Computed values

Formula & Space group & Case & Theory & Remark & Maximum zone-center phonon frequency (no LO-TO splitting) [cm^-1] & measured \\
\hline
Ge$_{5}$C$_{3}$ & P3m1 & - & GFN1-xTB (tight binding) & without LO-TO splitting & 673 & - \\
GaAl3As4 & Cm & +4.5% shear strain between [001] and [010] & DFT-LDA & without LO-TO splitting & 381 & - \\
wurtzite ZnSe & P6$_{3}$mc & - & DFT (PBEsol) & without LO-TO splitting & 213 & ZnSe (zinc blende, F-43m): highest zone-centre phonon = 205 cm⁻¹ (powder, 300 K, Raman scattering) \\
YAu2 & I4/mmm & on the lattice of ScAu2 & PET-OMat-S (machine-learned potential) & without LO-TO splitting & 205 & - \\